DFT results

compound; symmetry; case; experiment; method; remark; atomic volume [A^3/atom]
Ga₂SnGeS₆; Fdd2; -; volume = 23.79 Å³/atom (298 K, diffraction); rev-vdW-DF2; -; 23.8
hcp Cd; P6₃/mmc; -; volume = 21.59 Å³/atom (diffraction); r2SCAN0; -; 21.7
rhenium carbide (Re₂C); P6₃/mmc; -; -; r2SCAN+D3; -; 11.4
chalcopyrite CdGeAs₂; -; -; -; optB86b-vdW; -; 25.5
ZnAl₂O₄ spinel; Fd-3m; structure relaxed at the r²SCAN level; volume = 9.44 Å³/atom (diffraction); AFQMC; in a supercell of 14 atoms, carried to the infinite crystal by the RPA; 9.5
γ′-Fe₄N; -; -; Fe4N (P-43m): volume = 10.89 Å³/atom (diffraction); revPBE+D3; -; 10.6
L12 CrPt3; Pm-3m; -; volume = 14.52 Å³/atom (diffraction); DFT-r2SCAN; -; 14.9
CsSmGeSe4; P212121; -; volume = 31.04 Å³/atom (298 K, diffraction); r2SCAN0; -; 32.0
thenardite-type Cd₂SiO₄; -; -; -; HSEsol; -; 12.2
monoclinic ZnWO₄; -; -; volume = 11.07 Å³/atom (293 K, diffraction); DFT (LDA); -; 10.5
tetragonal TiBe₁₂; -; -; -; OFR2; -; 8.6
B1 PbS; -; -; volume = 25.98 Å³/atom (200 K, diffraction); DFT-r2SCAN; -; 26.6